Zn7S6Se (space group R3m) / HSE06 / calculated band-gap energy: 2.75 eV
tetragonal ordered Sr0.5Ca0.5O (space group P4/mmm), under 2 GPa / DSH / calculated band-gap energy: 6.47 eV
trigonal ordered HgSe0.375Te0.625 (space group P3m1) / PBEsol (remark: without LO-TO splitting) / maximum zone-center phonon frequency (no LO-TO splitting): 163 1/cm
TiIrCoGe (space group I-4m2), +2% uniaxial strain along [001] / SG4 / average volume per atom: 13.2 Å³/atom
Ca3BAsO3 (space group P63/mmc) / PET-OMAD-S+D3(BJ) (machine-learned potential) / G_VRH: 50.30 GPa / polycrystalline Young's modulus (Hill): 121.8 GPa / second-order elastic constant C11: 172.8 GPa / second-order elastic constant C12: 42.09 GPa / second-order elastic constant C13: 29.48 GPa / second-order elastic constant C33: 105.0 GPa
Ba3AsCl3 (space group Pm-3m), on the lattice of Sr3AsCl3 / HSEsol / calculated band-gap energy: 0.96 eV
B2PN (space group R3m) / QSGW / calculated band-gap energy: 1.43 eV
tetragonal Cu4Pd (space group I4/m), +0.75% uniaxial strain parallel to [001] / HSE12s / calculated band-gap energy: 0.00 eV
rhombohedral AlNaS2 (space group R-3m) / r2SCAN / D_calc: 2.662 g/cc / mean nearest-neighbour distance: 2.534 Å / unit cell dimension a: 3.550 Å / c lattice constant: 19.57 Å / average S-site bond length (3 nearest neighbors): 2.437 Å
hexagonal AuPtCa2P2 (space group P-6m2), biaxial ε∥ = +3%, (001) plane / r2SCAN / unit cell dimension a: 4.093 Å / c lattice constant: 8.533 Å / D_calc: 6.988 g/cc / mean nearest-neighbour distance: 2.613 Å / minimum first-shell coordination distance d_min of Pt: 2.371 Å / maximum first-shell Pt–neighbour separation r_max: 2.406 Å
monoclinic ordered RhBiSe0.5S0.5 (space group P21) / HSE06 / average volume per atom: 20.1 Å³/atom
rhombohedral SnCu2Br6 (space group R-3), under 4 GPa / PET-MAD-S 1.6+D3(BJ) (machine-learned potential) (remark: without LO-TO splitting) / maximum zone-center phonon frequency (no LO-TO splitting): 226 1/cm
monoclinic indium monoselenide (space group C2/m), biaxial ε∥ = +0.75%, (100) plane / r2SCAN+D3(BJ) (remark: doubtful: it relaxed to a cell whose proportions differ from the given one's by over 8%) / strain energy: 0.512 meV atom⁻¹ / avg. in-plane stress (+ = tension): 0.405 GPa
Cd4Zn3S6Se (space group R3m) / HSE06 / calculated minimum direct energy gap: 1.717 eV
tetragonal SnIn2AgAu2 (space group P-4m2) / PET-OMat-S (machine-learned potential) / second-order elastic constant C44: 5.51 GPa / Hill-averaged Poisson ratio: 0.439 / longitudinal acoustic velocity (polycrystalline average): 2.692 km s⁻¹ / transverse elastic wave velocity in the polycrystal: 0.887 km s⁻¹ / Debye temperature from elastic wave velocities: 104.4 K
tetragonal ZrSc2Mg (space group P4mm) / PBEsol / Debye temperature from elastic wave velocities: 345.1 K
cubic SrF2 (space group Fm-3m), +4.5% shear strain between [001] and [110] / r2SCAN / softest optical mode frequency at q = 0 (negative if unstable): 210.3 1/cm / mean phonon thermal conductivity κph at a temperature of 300 K: 9.602 W/mK / direction-averaged lattice contribution to the thermal conductivity at 300 K with every element isotopically pure: 9.619 W/mK; vs measured: unstrained SrF2 (Fm-3m): thermal conductivity 8 W/(m K) (295 K)
rhombohedral GaCo3Sc2 (space group R-3m), under 10 GPa / CHGNet 0.3.0 (machine-learned potential) (remark: without LO-TO splitting) / maximum zone-center phonon frequency (no LO-TO splitting): 312 1/cm
PdTl2F6 (space group Fm-3m), -0.75% uniaxial strain along [110] / r2SCAN / static relative permittivity: 12.4
tetragonal lithium peroxide (space group P42/mnm), -3% (001) biaxial strain, out-of-plane dimension fixed / HSE06 / mean nearest-neighbour distance: 1.682 Å / minimum first-shell coordination distance d_min of O: 1.486 Å / maximum first-shell O–neighbour separation r_max: 1.486 Å
cubic CuAu3 (space group Pm-3m) / PBEsol / average electron speed at the Fermi level: 8.201 10⁵ m/s
tetragonal ScBaS2F (space group P4/mmm) / r2SCAN0+SOC / calculated band-gap energy: 3.16 eV
triclinic ordered Al0.75Ga1.25SiO5 (space group P1) / r2SCAN (remark: doubtful) / hole eff. mass (directional harmonic avg.): 2.866 m0
Na2SrSnI6 (space group R3) / HSE06 / calculated band-gap energy: 3.72 eV
rhombohedral AuBiTe2 (space group R-3m) / LAK (remark: doubtful) / CBM effective mass: 0.17 m0
lonsdaleite-type tin, biaxial ε∥ = -1%, (0001) plane / MACE-MPA-0 (machine-learned potential) (remark: without LO-TO splitting) / maximum zone-center phonon frequency (no LO-TO splitting): 166 1/cm; vs measured: unstrained Sn (β-Sn, I41/amd): highest zone-centre phonon 132.5 cm⁻¹ (Γ5 mode, neutron scattering)
tetragonal CuRuHfSi2 (space group I-4m2) / PBEsol / formation enthalpy: -0.59 eV/atom
hexagonal InNi6Ta (space group P-6m2) / PBEsol / incompressibility: 214 GPa
orthorhombic Ta5Ge (space group Cmmm), at the lattice parameters of Ta5Sn / PBEsol / density of electronic states g(E) within roughly 0.2 eV on either side of the Fermi level: 0.753 states/eV per atom
triclinic ordered Zn0.5Cd0.5S0.25Se0.5Te0.25 (space group P1) / PET-OMat-S (machine-learned potential) / average volume per atom: 27.1 Å³/atom
rhombohedral ordered In0.125Ga0.375Al0.5P (space group R3m) / TASK / hole eff. mass (directional harmonic avg.): 0.424 m0
orthorhombic NiGdCdGe2 (space group F222) / r2SCAN / density of electronic states g(E) within roughly 0.4 eV on either side of the Fermi level: 0.290 states/eV per atom / spin polarisation near the Fermi level: -0.66 % / highest Γ-point phonon frequency of the simulation cell: 270.1 1/cm / highest spin magnetic moment among all atomic sites: 7.146 Bohr magnetons